We ran MACE-MPA-0 (machine-learned potential) on Mn2AlB2 MAB phase (Cmmm) and found that its atomic volume is 9 Å^3/atom. Experiment gives Mn2AlB2 (Cmmm) a volume of 9.35 Å³/atom (diffraction).